TlLaS2 (R-3m) was studied in GGA-PBEsol, where its hole conductivity effective mass (directional harmonic mean) equals 0.393 m_e, its G_VRH equals 23.04 GPa, its VRH-averaged elastic modulus E equals 59.24 GPa, its single-crystal elastic constant C11 equals 82.21 GPa and its single-crystal elastic constant C12 equals 28.56 GPa.
CsLiPbF6 (P312) was studied in r²SCAN, where its lowest zone-centre optic mode frequency (negative when imaginary) equals 46.73 cm^-1, its mean clamped-ion dielectric constant equals 2.076, its polarization-averaged long-wavelength refractive index equals 1.441 and its optical birefringence (extraordinary minus ordinary) equals -0.014.
costibite (CoSbS) was studied in GAM, where its volume equals 17.5 A^3/atom. As measured, it has a volume of 17.15 Å³/atom (diffraction).
Within HSE, AlGa2InSb4 (P-42m) ((001) biaxial strain, ε∥ = +2%, ε⊥ = 0) (remark: without LO-TO splitting) is found to have a highest-frequency Γ mode without LO–TO splitting of 295 cm^-1.
Bi2Ca3Ba3SbH3 (R32) (under an applied pressure of 4 GPa) was studied in GGA-PBEsol, where its lowest zone-centre optic mode frequency (negative when imaginary) equals 44.05 cm^-1.
Within MS-PBEl, Cd4Mg2SeSTe4 (Cm) is found to have a volume of 32.0 A^3/atom.
Within DFT-LDA, Mn2P (I4/mcm) is found to have a lowest zone-centre optic mode frequency (negative when imaginary) of 204.5 cm^-1.
Within r²SCAN, CuNiZr4 (P4/mmm) is found to have a volume of 18.9 A^3/atom.
TiZrHf2N4 (Pmmm) was studied in GGA-PBEsol, where its lowest zone-centre optic mode frequency (negative when imaginary) equals 119.0 cm^-1.
AuZrCl6 (P-1) ((010) biaxial strain, ε = -1%) was studied in r²SCAN+D3(BJ) (remark: without LO-TO splitting), where its highest-frequency Γ mode without LO–TO splitting equals 347 cm^-1.
Within r²SCAN, LiGaSSe (I212121) is found to have a volume of 21.6 A^3/atom.
Within GGA-PBEsol, AgY2NaSe4 (P2/m) (under an applied pressure of 2 GPa) is found to have a mean clamped-ion dielectric constant of 8.049 and a polarization-averaged long-wavelength refractive index of 2.837.